First-principles data

Calculations on Ta4Mo (R-3m, no. 166) with HSE (remark: without LO-TO splitting) yield a maximum zone-center phonon frequency (no LO-TO splitting) of 218 cm⁻¹. With RPA@r²SCAN, we obtain for AlPt3 (Pm-3m) a formation energy from the elements of -0.71 eV per atom. Experiment gives AlPt3 (P4/mbm) a formation enthalpy of -280 kJ/mol, or -0.7255 eV/atom (quoted from the de Boer 1988 and Pretorius 1991 compilations). With HSE, we obtain for ordered Nb0.75Ta0.25Mo (P4/mmm, no. 123) (remark: without LO-TO splitting) a maximum zone-center phonon frequency (no LO-TO splitting) of 268 cm⁻¹. With GGA-PBEsol, we obtain for ordered Sn0.0625Ge0.75Si0.1875 (P3m1, no. 156) (-1.5% biaxial strain in the (0001) plane) (remark: without LO-TO splitting) a maximum zone-center phonon frequency (no LO-TO splitting) of 392 cm⁻¹. With r²SCAN+D4, we obtain for Ag4C2S3O3 (Pm, no. 6) a harmonic mean of the directional hole effective masses of 0.903 m₀. With r²SCAN, we obtain for RbAgCl2 (P4/nmm, no. 129) (remark: without LO-TO splitting) a maximum zone-center phonon frequency (no LO-TO splitting) of 234 cm⁻¹. With HSE, we obtain for Ca2AgO6I (R3, no. 146) (+4.5% uniaxial strain along [1-100], other dimensions held) a calculated band-gap energy of 2.80 eV. With SCAN, we obtain for NbGe2 (I4/mmm, no. 139) a formation energy from the elements of -0.35 eV per atom. Experimentally, NbGe2 (P6222) has a formation enthalpy of -0.301 eV/atom (298 K). Calculations on BaCaZnBi2 (Cmc2_1, no. 36) (+0.5% biaxial strain in the (001) plane) with r²SCAN yield a cell length a of 4.794 angstrom, a cell length b of 18.69 angstrom, a lattice parameter c of 7.497 angstrom, a calculated density of 6.532 g/cm^3, an average nearest-neighbor distance ⟨dNN⟩ of 3.073 angstrom and a d_min(Ca–first shell) of 3.232 angstrom. Calculations on AsP3Te6 (Pm) with HSE06+D3(BJ) (remark: doubtful: the cells may differ in a second way, such as a distortion that only some of them made, so their differences needn't come from the stated change) yield an atomic volume of 24.7 Å^3/atom. With TM, we obtain for Zr6PtPd (Pm-3, no. 200) a calculated band-gap energy of 0.00 eV. Calculations on Cs2K2AgAuSb2 (P-1, no. 2) with r²SCAN+D3(BJ)-ATM yield an electron effective mass of 0.36 m₀. Calculations on HfIrCuIn (F-43m, no. 216) with LDA yield a formation energy from the elements of -0.43 eV per atom. With GGA-PBEsol, we obtain for MgTa2O6 (P42/mnm) (+1.5% biaxial strain in the (001) plane) a minimum optical phonon frequency ω_min at the Γ point (imaginary modes negative) of 22.12 cm⁻¹, an orientationally averaged electronic relative permittivity εr,∞ of 5.115, a long-wavelength index of refraction (isotropic average) of 2.262 and a ne − no of 0.090. Experimentally, unstrained MgTa2O6 (P42/mnm) has a refractive index of 2.07 (in the basal plane, direct focusing in a polarizing microscope). Calculations on InGa3As2Bi2 (Amm2, no. 38) with r²SCAN yield a mean density of states in a window of roughly ±0.2 eV centred on EF of 0.035 states/eV per atom. With LDA+U, we obtain for LiAg3HfSe4 (P-43m, no. 215) a minimum optical phonon frequency ω_min at the Γ point (imaginary modes negative) of 36.38 cm⁻¹, an orientationally averaged electronic relative permittivity εr,∞ of 6.640, a long-wavelength index of refraction (isotropic average) of 2.577 and a ne − no of 0.000.